formula; symmetry; case; observed; method; remark; result
Rb2O2 (dirubidium peroxide); Immm; -; highest zone-centre phonon = 782 cm⁻¹ (powder, Raman); r2SCAN meta-GGA; without LO-TO splitting; top optical phonon 828 cm⁻¹
Li2In2SiS6; Cc; at T = 600 K; -; r2SCAN meta-GGA; -; "lattice thermal conductivity (a) 1.2 W/(m K); lattice thermal conductivity (b) 0.88 W/(m K); lattice thermal conductivity (c) 1.3 W/(m K)"
CuIn2AsTe2; I-4m2; -; -; HSE06 with spin–orbit coupling; -; "undoped Seebeck coefficient (300 K) -560 μV/K; undoped Seebeck coefficient (600 K) -282 μV/K; undoped Seebeck coefficient (900 K) -191 μV/K"
BaAu2GeSeS3; P1; -; -; r²SCAN and r²SCAN+rVV10; -; static permittivity 12.0
CdZn3Te4; P-43m; -; -; r2SCAN meta-GGA; -; "band gap's slope at 300 K (by vibrations at a fixed lattice) -0.27 meV/K; band gap's zero point shift (by vibrations at a fixed lattice) -36 meV; band gap's shift at 300 K (by vibrations at a fixed lattice) -100 meV"
Cu2WSe4 (copper tungsten selenide); P-42m; p-type carriers; -; r²SCAN with spin–orbit coupling; The undoped crystal's own electrons and holes change the coefficient by 10 μV/K or more up to 10¹⁸ per cm³ at 900 K, and the second set's often at heavier doping and lower temperature too. Those values hang on the gap, and on giving electrons and holes the same relaxation time. r2SCAN usually makes a gap too narrow. HSE06 gives these bands a gap of 1.59 eV; "highest power factor over relaxation time (300 K) 15 ×10¹⁰ W/(m K² s); highest power factor over relaxation time (600 K) 39 ×10¹⁰ W/(m K² s); highest power factor over relaxation time (900 K) 56 ×10¹⁰ W/(m K² s)"
Ba2AlGeP; P21/m; -; -; r²SCAN+rVV10 and r²SCAN; -; "electron Frohlich coupling 0.793; electron polaron binding 16 meV; hole Frohlich coupling 0.620; hole polaron binding 13 meV; hole polaron mass 0.30 m_e; mean longitudinal polar phonon 21 meV"
Ag2HgSiSe2S2; C2; -; -; r²SCAN with spin–orbit coupling; The undoped crystal's own electrons and holes change the coefficient by 10 μV/K or more up to 10¹⁸ per cm³ at 600 K and up to 10¹⁹ at 900 K, and the second set's often at heavier doping and lower temperature too. Those values, of which some even have their sign reversed, hang on the gap, and on giving electrons and holes the same relaxation time. r2SCAN usually makes a gap too narrow. HSE06 gives these bands a gap of 1.25 eV; "undoped carriers of each sign (600 K) 7.2e+16 per cm³; undoped carriers of each sign (900 K) 1.1e+18 per cm³"